{"compound": "silica (SiO₂)", "space_group": "P6₄22", "system": "(0001) in-plane biaxial strain of -2.4%", "method": "r²SCAN", "calculated minimum direct band gap [eV]": 6.360, "lab value": "unstrained SiO2 (P42/mnm): optical gap 8.75 eV (single crystal, 290 K, optical absorption threshold)"}
{"compound": "ordered SnS₀.₅SeTe₀.₅", "space_group": "P3m1", "method": "PBE+D3(BJ)", "V/N [Å³ per atom]": 26}
{"compound": "SnPbGe2Si16", "space_group": "Pm", "system": "+4.5% biaxial strain in the (001) plane", "method": "PET-OMat-S (machine-learned potential)", "V/N [Å³ per atom]": 24}
{"compound": "indium oxide (In₂O₃)", "space_group": "C2/m", "system": "uniaxial strain ∥ [001]: +0.5%", "method": "PET-MAD-S 1.6+D3(BJ) (machine-learned potential)", "V/N [Å³ per atom]": 13, "lab value": "unstrained In2O3 (R-3c): volume 12.61 Å³/atom (diffraction)"}